DFT results

Measurements on undoped Li3TaO4 (alloy, Fm-3m) find a band gap of 4.65 eV. At the HSE06 hybrid DFT level, a Mg-for-Li substitution (site 3 of 3) in Li$_{3}$TaO$_{4}$ (P2/c, No. 13) (sublattice concentration 1/12) shows a calculated largest eigenvalue gap in the neighborhood of the Fermi level of 4.878 eV, a calculated gap between the highest occupied and lowest unoccupied levels of 0.167 eV, a net spin magnetisation per cell of 1 μB and a largest on-site spin moment of 0.296 μB.
According to HSE06 hybrid DFT, a Cl-for-O substitution in LaYO$_{3}$ (P$\bar{6}$m2, No. 187) (sublattice concentration 1/18) has a calculated largest eigenvalue gap in the neighborhood of the Fermi level of 3.077 eV and a calculated gap between the highest occupied and lowest unoccupied levels of 0.000 eV.
According to PBEsol0, a P-for-O substitution (next to 2 Mg and 4 Zn) in Mg$_{2}$ZnO$_{3}$ (I4/mmm, No. 139) (sublattice concentration 1/15) has a calculated largest eigenvalue gap in the neighborhood of the Fermi level of 3.188 eV and a calculated gap between the highest occupied and lowest unoccupied levels of 0.000 eV.
At the GW (G0W0 from r²SCAN) level, a N-for-O substitution (site 1 of 3) in ZnSiO$_{3}$ (R3m, No. 160) (dopant: N, 8.33%) shows a calculated largest eigenvalue gap in the neighborhood of the Fermi level of 2.674 eV and a calculated gap between the highest occupied and lowest unoccupied levels of 2.674 eV.
According to HSE06 hybrid DFT, Na3Mg2BiO6 (C2/m) (remark: doubtful) has a calculated largest eigenvalue gap in the neighborhood of the Fermi level of 3.572 eV.
At the r²SCAN50 level, Ba$_{6}$SSe$_{3}$Te$_{2}$ (C2/m, No. 12) shows a calculated largest eigenvalue gap in the neighborhood of the Fermi level of 4.761 eV and a calculated gap between the highest occupied and lowest unoccupied levels of 4.761 eV.
When WO3 (P6/mmm) is measured, the band gap is 2.81 eV (nanostructure, UV-vis diffuse reflectance). At the TM level, hexagonal WO$_{3}$ (P6/mmm, No. 191) shows a calculated largest eigenvalue gap in the neighborhood of the Fermi level of 0.675 eV and a calculated gap between the highest occupied and lowest unoccupied levels of 0.675 eV.
According to HSE06 hybrid DFT, a Te-for-Mg substitution in MgAl$_{2}$O$_{4}$ spinel (sublattice concentration 1/8) has a calculated largest eigenvalue gap in the neighborhood of the Fermi level of 3.383 eV and a calculated gap between the highest occupied and lowest unoccupied levels of 3.383 eV.
At the HISS level, Si substituting for Ga in Na3GaI4 (I4/mmm) (1 in 4) (remark: doubtful) shows a calculated largest eigenvalue gap in the neighborhood of the Fermi level of 1.592 eV, a net spin magnetisation per cell of 1 μB and a largest on-site spin moment of 0.563 μB.
At the DFT (PBEsol) level, a neutral Pb monovacancy (site 1 of 4) in Pb$_{4}$Cd$_{3}$S$_{5}$Te$_{2}$ (P1, No. 1) (28 atoms/cell) shows a calculated largest eigenvalue gap in the neighborhood of the Fermi level of 0.677 eV and a calculated gap between the highest occupied and lowest unoccupied levels of 0.000 eV.
At the HSE06 hybrid DFT level, Sc4In3N7 (Imm2) shows a calculated largest eigenvalue gap in the neighborhood of the Fermi level of 2.212 eV and a calculated gap between the highest occupied and lowest unoccupied levels of 2.212 eV.
According to HSE06 hybrid DFT, a neutral Sr vacancy in SrCaMnO4 (I4mm) (28-atom cell) has a calculated largest eigenvalue gap in the neighborhood of the Fermi level of 1.326 eV, a calculated gap between the highest occupied and lowest unoccupied levels of 0.402 eV, a net spin magnetisation per cell of 0.000 μB and a largest on-site spin moment of 2.623 μB.
At the HSE12s level, an In-for-Cd substitution (site 1 of 3) in Mg$_{2}$Cd$_{3}$ZnS$_{6}$ (P3m1, No. 156) (sublattice concentration 1/12) shows a calculated largest eigenvalue gap in the neighborhood of the Fermi level of 2.177 eV and a calculated gap between the highest occupied and lowest unoccupied levels of 0.000 eV.
According to HSE06 hybrid DFT, GaAl$_{3}$As$_{3}$Sb (P3m1, No. 156) has a calculated largest eigenvalue gap in the neighborhood of the Fermi level of 0.930 eV and a calculated gap between the highest occupied and lowest unoccupied levels of 0.930 eV.
According to TASK, H$_{4}$FeO$_{2}$Br$_{2}$ (C2/m, No. 12) has a calculated largest eigenvalue gap in the neighborhood of the Fermi level of 1.534 eV and a calculated gap between the highest occupied and lowest unoccupied levels of 1.026 eV.
According to HSE06 hybrid DFT, neutral antisite As on the P sublattice (site 4 of 5) in In$_{2}$Al$_{4}$P$_{5}$As (P3m1, No. 156) (48 atoms/cell) has a calculated largest eigenvalue gap in the neighborhood of the Fermi level of 2.087 eV and a calculated gap between the highest occupied and lowest unoccupied levels of 2.087 eV.
At the r2SCAN meta-GGA level, neutral antisite Sb on the As sublattice in In$_{2}$Al$_{2}$AsSb$_{3}$ (P1, No. 1) (32 atoms/cell) shows a calculated largest eigenvalue gap in the neighborhood of the Fermi level of 0.712 eV and a calculated gap between the highest occupied and lowest unoccupied levels of 0.712 eV.
At the DD-PBE0 level, CoS$_{26}$ (P1, No. 1) shows a calculated largest eigenvalue gap in the neighborhood of the Fermi level of 1.226 eV, a calculated gap between the highest occupied and lowest unoccupied levels of 1.226 eV and a largest on-site spin moment of 1.214 μB.
According to DFT (PBEsol), Nb2Rh2InSb (I-42d) has a calculated largest eigenvalue gap in the neighborhood of the Fermi level of 0.274 eV and a calculated gap between the highest occupied and lowest unoccupied levels of 0.274 eV.
At the DFT (PBEsol) level, K2Ag2TiSe4 (C222) shows a calculated largest eigenvalue gap in the neighborhood of the Fermi level of 1.322 eV and a calculated gap between the highest occupied and lowest unoccupied levels of 1.322 eV.
At the HSE06 hybrid DFT level, a Se-for-Br substitution in Ac$_{2}$PH$_{2}$Br (P$\bar{3}$m1, No. 164) (sublattice concentration 1/4) shows a calculated largest eigenvalue gap in the neighborhood of the Fermi level of 2.175 eV and a calculated gap between the highest occupied and lowest unoccupied levels of 0.000 eV.
According to HSE06 hybrid DFT, Te substituting for As in BaPdAsO5 (C2/c) (1 in 4) (remark: doubtful) has a calculated largest eigenvalue gap in the neighborhood of the Fermi level of 1.050 eV, a net spin magnetisation per cell of 0.000 μB and a largest on-site spin moment of 0.312 μB.
At the HSE06 hybrid DFT level, F substituting for O in CaWO4 (I41/amd) (1 in 24) shows a calculated largest eigenvalue gap in the neighborhood of the Fermi level of 3.369 eV, a calculated gap between the highest occupied and lowest unoccupied levels of 2.452 eV and a net spin magnetisation per cell of 1 μB.
At the r²SCAN+rVV10 level, a Br-for-Cl substitution in ZrICl (C2/m, No. 12) (dopant: Br, 5.56%) shows a calculated largest eigenvalue gap in the neighborhood of the Fermi level of 0.633 eV and a calculated gap between the highest occupied and lowest unoccupied levels of 0.633 eV.